At the r²SCAN0 level, the neutral Te_Ta defect in rhombohedral TaK3SeTe3 (#160) (periodic cell with 32 atoms) (remark: doubtful) shows a calculated largest energy gap near the Fermi level of 1.665 eV.
According to hybrid DFT (HSE06), the neutral Sc_Y defect (site 2 of 2) in monoclinic InSc2Y3N6 (#10) (periodic cell with 24 atoms) has a calculated largest energy gap near the Fermi level of 1.477 eV and a calculated occupied-unoccupied gap of 1.477 eV.
According to revM06, trigonal YLaCN2O2 (#156) has a calculated largest energy gap near the Fermi level of 6.341 eV and a calculated occupied-unoccupied gap of 6.341 eV.
At the DD-RSH-CAM level, the neutral Va_Al defect (site 1 of 2) in monoclinic Al2GaIn3P6 (#8) (periodic cell with 36 atoms) (remark: doubtful: a hybrid seldom loses a moment, so this one has probably kept a false state from its start) shows a calculated largest energy gap near the Fermi level of 0.943 eV, a calculated occupied-unoccupied gap of 0.000 eV, a net spin magnetisation per cell of 0.000 μ_B and a max. atomic spin moment ms of 0.000 μ_B.
According to r²SCAN-L, Al3P2Sb (I-4m2) has a calculated largest energy gap near the Fermi level of 1.304 eV and a calculated occupied-unoccupied gap of 1.304 eV.
According to hybrid DFT (HSE06), the Al_Ga defect in tetragonal Ga2Se2Te (#109) (sublattice concentration 1/12) has a calculated largest energy gap near the Fermi level of 2.604 eV and a calculated occupied-unoccupied gap of 2.604 eV.
At the r²SCAN+D3(BJ)-ATM level, the neutral O_i defect in monoclinic ordered Sn0.25Ge0.75O2 (#12) (periodic cell with 36 atoms) shows a calculated largest energy gap near the Fermi level of 2.382 eV and a calculated occupied-unoccupied gap of 2.382 eV.
According to CAM-B3LYP, a neutral P-on-As antisite (site 1 of 2) in In6P3As2Sb (P1) (36-atom cell) has a calculated largest energy gap near the Fermi level of 3.146 eV and a calculated occupied-unoccupied gap of 3.146 eV.
According to DFT (r2SCAN), the neutral Li_i defect in monoclinic SnCd3Pb4Se8 (#6) (periodic cell with 32 atoms) has a calculated largest energy gap near the Fermi level of 0.452 eV and a calculated occupied-unoccupied gap of 0.000 eV.
At the PBE0 level, the Sb_P defect in monoclinic K2P2O5F2 (#15) (sublattice concentration 1/8) shows a calculated largest energy gap near the Fermi level of 5.872 eV and a calculated occupied-unoccupied gap of 5.872 eV.
At the hybrid DFT (HSE06) level, the As_N defect (2-fold site) in orthorhombic CaN6 (#70) (sublattice concentration 1/36) shows a calculated largest energy gap near the Fermi level of 3.580 eV and a calculated occupied-unoccupied gap of 3.580 eV.
According to HSE12, the Bi_Se defect in a sheet of Th2S2SeH2 (sublattice concentration 1/4) (remark: doubtful: differences from other cells or methods may come from unequal k-meshes, smearings or other settings) has a calculated largest energy gap near the Fermi level of 2.318 eV and a calculated occupied-unoccupied gap of 0.646 eV.
At the hybrid DFT (HSE06) level, triclinic MnBa2As2O8 (#2) shows a calculated largest energy gap near the Fermi level of 3.622 eV, a calculated occupied-unoccupied gap of 3.622 eV and a max. atomic spin moment ms of 4.356 μ_B.
According to hybrid DFT (HSE06), the Cl_O defect in tetragonal IrCs3O4 (#139) (sublattice concentration 1/16) has a calculated largest energy gap near the Fermi level of 1.296 eV, a calculated occupied-unoccupied gap of 1.296 eV, a net spin magnetisation per cell of 7 μ_B and a max. atomic spin moment ms of 0.811 μ_B.
According to HSE06+D3(BJ), monoclinic InTeI (#12) has a calculated largest energy gap near the Fermi level of 1.824 eV and a calculated occupied-unoccupied gap of 1.824 eV.
At the hybrid DFT (HSE06) level, hexagonal CuY3SiSe7 (#173) shows a calculated largest energy gap near the Fermi level of 2.437 eV and a calculated occupied-unoccupied gap of 2.437 eV.
According to DFT (LDA), the Cl_F defect (site 2 of 5) in monoclinic K2HTiF7 (#11) (sublattice concentration 1/28) has a calculated largest energy gap near the Fermi level of 3.541 eV and a calculated occupied-unoccupied gap of 3.541 eV.
According to HSE06+D3(BJ), the C_Ga defect in beta-gallium(II) sulfide (#194) (25% C substitution) has a calculated largest energy gap near the Fermi level of 0.311 eV and a calculated occupied-unoccupied gap of 0.000 eV. Experimentally, undoped GaS (beta polytype, hexagonal, P63/mmc) has a band gap of 2.59 eV (77 K).
According to DFT (r2SCAN), the Se_O defect (4-fold site) in hexagonal gadolinium oxide (#164) (sublattice concentration 1/18) has a calculated largest energy gap near the Fermi level of 3.306 eV and a calculated occupied-unoccupied gap of 3.306 eV. In experiments on undoped Gd2O3 (Ia-3), the band gap is 5.2 eV.
At the DSH level, trigonal Ag2CaSe2 (#164) shows a calculated largest energy gap near the Fermi level of 1.669 eV and a calculated occupied-unoccupied gap of 1.669 eV.
According to hybrid DFT (HSE06), the Sr_Ba defect in rhombohedral NbTlBa2O6 (#148) (sublattice concentration 1/8) has a calculated largest energy gap near the Fermi level of 3.687 eV and a calculated occupied-unoccupied gap of 3.687 eV.
At the hybrid DFT (HSE06) level, the neutral Bi_P defect in trigonal CaMg2PBi (#156) (periodic cell with 45 atoms) shows a calculated largest energy gap near the Fermi level of 1.219 eV and a calculated occupied-unoccupied gap of 1.219 eV.
At the hybrid DFT (HSE06) level, Co substituting for Mg in MgBi2O6 (P42/mnm) (1 in 4) (remark: doubtful: the moment doesn't fit the electron count, so bands are partly filled on this k-mesh) shows a calculated largest energy gap near the Fermi level of 0.617 eV, a calculated occupied-unoccupied gap of 0.000 eV, a net spin magnetisation per cell of 3.25 μ_B and a max. atomic spin moment ms of 2.868 μ_B. In experiments on undoped MgBi2O6 (trirutile, P42/mnm), the band gap is 1.66 eV (powder, UV-Vis diffuse reflectance).
At the r²SCAN0 level, the Li_Ge defect in thortveitite-type scandium pyrogermanate (12.5% Li substitution) shows a calculated largest energy gap near the Fermi level of 2.962 eV, a calculated occupied-unoccupied gap of 2.851 eV, a net spin magnetisation per cell of 3 μ_B and a max. atomic spin moment ms of 0.705 μ_B.